Computed values

- GaAl3N4 [Pmc2_1], neutral N vacancy defect (site 1 of 4), supercell of 32 atoms: HSEsol calculated largest energy gap near the Fermi level 2.728 eV, calculated E_LUMO − E_HOMO 0.000 eV [measured: GaAl3N4 (alloy, P63mc): band gap 5.2 eV (film, doped, 295 K, photoluminescence)]
- Ga6P5As [P3m1], neutral Ga-on-P antisite (site 3 of 5), 36-atom cell, from the pure elements: r²SCAN (remark: doubtful: it includes the strain energy of another functional's geometry) energy of formation 2.87 eV
- In2GaAs3(11-20) surface [P3m1], 8.4 Å slab: PBE+D3 (remark: doubtful: it includes the strain energy of another functional's geometry) surface formation energy 0.62 J/m²
- Al6Sb2PAs3 [Cm]: MACE-MPA-0 (machine-learned potential) formation energy from the elements -0.38 eV atom⁻¹
- zinc silicon nitride(11-20) surface [P3m1], 13.8 Å slab: HSE06@PBE calculated energy gap 2.30 eV
- ZnCdO2 [P-4m2]: HSE06 (remark: doubtful: it includes the strain energy of another functional's geometry) alloy formation enthalpy from the F-43m parent compounds ZnO and CdO 27.11 meV per atom
- cadmium telluride, slab cut parallel to the (110) plane, roughly 14 Å in thickness, outermost Te sites occupied by Se: HSE06@PBE VBM depth below vacuum 5.75 eV
- PbHg2Sn2S5 [I4/mmm]: PBEsol density of states within about 0.4 eV of the Fermi energy 0.176 states/eV per atom
- Al3Ni [Pm-3m]: PBE polycrystalline shear wave velocity 2.982 km/s, θD from the mean sound velocity 412.3 K
- 2H-tungsten disulfide, 2D form, 2 layers thick: r2SCAN+rVV10 cleavage energy Ecl 0.39 J/m²
- Pb2RuTaO6 [P4/mmm]: PET-OMat-S (machine-learned potential) average volume per atom 13.2 A^3/atom
- corundum-type titanium(III) oxide [R-3c], Ti-site Sn, doped with 25% tin: PW91 (remark: doubtful) density of states within about 0.4 eV of the Fermi energy 0.687 states/eV per atom
- InScO3 [R3c], In-site Ce, 1 in every 8 substituted: PBE substitution energy -4.11 eV
- boron nitride [P-6m2], 2D form, 1-layer-thick film: rev-vdW-DF2 cleavage energy Ecl 0.36 J/m²
- TiTaCN [R3m]: r²SCAN average volume per atom 10.4 A^3/atom
- In3GaSe4 [I-42m]: r²SCAN cell length a 8.131 angstrom, c-axis lattice parameter 6.591 angstrom, crystal density 5.564 g/cm³, mean NN distance 2.676 angstrom, average distance from In to its 4 nearest neighbors 3.099 angstrom